Formula; Space group; Case; Method; Result; measured
orthorhombic Mg2Ir3Zn3; Amm2; -; DFT (r2SCAN); "lattice parameter along the a axis 2.866 Å; b-axis length 11.84 Å; lattice parameter c 7.007 Å; mass density 11.47 g/cm^3; nearest-neighbor distance averaged over all atoms 2.606 Å"; -
monoclinic Ag2Ga2GeO6; C2/m; under 9 GPa; DFT (PBEsol); "lattice parameter along the a axis 4.985 Å; b-axis length 8.639 Å; lattice parameter c 5.909 Å; mass density 6.837 g/cm^3; nearest-neighbor distance averaged over all atoms 1.937 Å; minimum first-shell distance around Ga 1.952 Å"; -
orthorhombic ordered CdS0.25Se0.75; Pmn2_1; -; hybrid DFT (HSE06); "lattice parameter along the a axis 8.604 Å; b-axis length 7.452 Å; lattice parameter c 7.009 Å; mass density 5.311 g/cm^3; nearest-neighbor distance averaged over all atoms 2.592 Å; minimum first-shell distance around Cd 2.554 Å"; -
GaAl2P3; Cmc21; -; DFT (r2SCAN); "lattice parameter along the a axis 3.859 Å; b-axis length 20.05 Å; lattice parameter c 6.350 Å; mass density 2.929 g/cm^3; nearest-neighbor distance averaged over all atoms 2.366 Å"; -
orthorhombic strontium zincate; Pnma; -; DFT (r2SCAN); "lattice parameter along the a axis 5.818 Å; b-axis length 3.337 Å; lattice parameter c 11.33 Å; mass density 5.587 g/cm^3; nearest-neighbor distance averaged over all atoms 2.110 Å"; a = 5.84, b = 3.35, c = 11.37 Å (diffraction, on the paper's own axes)
tetragonal ordered Sc0.75Al0.25N; I4/mmm; under 10 GPa; DFT (r2SCAN); "lattice parameter along the a axis 4.375 Å; lattice parameter c 8.635 Å; mass density 4.377 g/cm^3; nearest-neighbor distance averaged over all atoms 2.124 Å; minimum first-shell distance around N 2.056 Å; maximum distance from N to its first-shell neighbors 2.262 Å"; -
trigonal Rh2In3; P-3m1; -; DFT (r2SCAN); "lattice parameter along the a axis 4.488 Å; lattice parameter c 5.493 Å; mass density 9.536 g/cm^3; nearest-neighbor distance averaged over all atoms 2.723 Å; minimum first-shell distance around Rh 2.719 Å; maximum distance from Rh to its first-shell neighbors 3.072 Å"; -
monoclinic ordered Al0.5Ga0.5Te; Cm; -; r2SCAN+D3(BJ); "lattice parameter along the a axis 17.80 Å; b-axis length 4.093 Å; lattice parameter c 10.64 Å; mass density 4.711 g/cm^3; nearest-neighbor distance averaged over all atoms 2.561 Å; lattice angle β of the conventional cell 106.2 deg"; -
Ga2Sb; P63/mmc; -; DFT (r2SCAN); "lattice parameter along the a axis 5.031 Å; lattice parameter c 6.013 Å; mass density 6.581 g/cm^3; nearest-neighbor distance averaged over all atoms 2.939 Å; minimum first-shell distance around Ga 2.905 Å; maximum distance from Ga to its first-shell neighbors 3.271 Å"; -
D03 Fe3Ge; -; uniaxially strained by +1.2% along [111]; DFT (r2SCAN); "lattice parameter along the a axis 5.763 Å; mass density 8.335 g/cm^3; nearest-neighbor distance averaged over all atoms 2.487 Å; minimum first-shell distance around Fe 2.486 Å; maximum distance from Fe to its first-shell neighbors 2.523 Å; mean transverse strain ε_trans -0.315 %"; Fe3Ge (Fm-3m): a = 5.77 Å (nanostructure, HAADF-STEM)
brookite titanium(IV) oxide; -; -; hybrid DFT (HSE06); "lattice parameter along the a axis 5.126 Å; b-axis length 9.156 Å; lattice parameter c 5.429 Å; mass density 4.164 g/cm^3; nearest-neighbor distance averaged over all atoms 1.874 Å; minimum first-shell distance around Ti 1.853 Å"; a = 5.138 Å (single crystal, 298 K, single-crystal X-ray diffraction, on the paper's own axes), density = 4.14 g/cm³ (brookite, specific gravity of mineral)
orthorhombic chromium(III) phosphide; Cmcm; -; DFT (r2SCAN); "lattice parameter along the a axis 3.002 Å; b-axis length 7.942 Å; lattice parameter c 3.906 Å; mass density 5.918 g/cm^3; nearest-neighbor distance averaged over all atoms 2.240 Å"; CrP (Pnma): density = 5.49 g/cm³ (theoretical density)